{"compound": "SnTiO4", "space_group": "No. 119", "system": "+4.5% biaxial strain in the (001) plane", "method": "LDA", "energy relative to the unstrained cell [meV/atom]": 37.20, "mean in-plane stress, positive in tension [GPa]": 10.62}
{"compound": "ZrSi", "space_group": "F-43m", "method": "HSE06", "remark": "doubtful: it includes the strain energy of another functional's geometry", "formation energy [eV/atom]": 0.40, "measured": "ZrSi (phase not stated): formation enthalpy = -35.3 kcal/mol (298 K)"}
{"compound": "Al2IrNb", "space_group": "No. 123", "method": "LDA", "volume [Å³/atom]": 14.6}
{"compound": "W2ZrTiSi2", "space_group": "No. 107", "method": "MACE-MPA-0 (machine-learned potential)", "lowest optical phonon at the zone centre (negative if imaginary) [cm⁻¹]": 103.5}
{"compound": "Cr2Mn3Al", "space_group": "P4/mmm", "system": "at 10 GPa", "method": "PBEsol", "remark": "without LO-TO splitting", "highest zone-center phonon frequency [cm-1]": 406}
{"compound": "InAg2Au3", "space_group": "No. 187", "system": "+0.75% shear strain between [11-20] and [0001]", "method": "r2SCAN", "lowest optical phonon at the zone centre (negative if imaginary) [cm⁻¹]": 29.53}
{"compound": "AgRh2Ru", "space_group": "No. 123", "method": "r2SCAN", "density [g/cm³]": 11.86, "mean distance to the nearest neighbour [Å]": 2.654, "lattice constant a [Å]": 2.722, "lattice constant c [Å]": 7.837, "mean distance from the Ag site to its 12 nearest neighbours [Å]": 2.819}
{"compound": "NiPdO2", "space_group": "No. 166", "system": "+0.5% biaxial strain in the (0001) plane", "method": "r2SCAN+SOC", "density of states within about 0.2 eV of the Fermi level [states/eV per atom]": 0.594, "mean Fermi velocity [10⁵ m/s]": 3.043, "energy relative to the unstrained cell [meV/atom]": 0.552, "mean in-plane stress, positive in tension [GPa]": 1.641}
{"compound": "zircon-type VScO4", "system": "at 4 GPa", "method": "HSE06", "computed band gap [eV]": 4.28, "measured": "VScO4 (I41/amd) at ambient pressure: optical gap = 3.49 eV (77 K, lowest band of the luminescence excitation spectrum)"}
{"compound": "CuCrO2", "space_group": "Cmcm", "system": "at 6 GPa", "method": "PBEsol+SOC", "net magnetic moment [μB/atom]": 0.00}
{"compound": "PtHfSr2O6", "space_group": "No. 12", "system": "+3% biaxial strain in the (001) plane", "method": "PBEsol", "remark": "without LO-TO splitting", "highest zone-center phonon frequency [cm-1]": 773}
{"compound": "α-MgCl2", "space_group": "No. 166", "method": "HSEsol", "computed smallest direct gap [eV]": 6.864, "measured": "band gap = 9.2 eV"}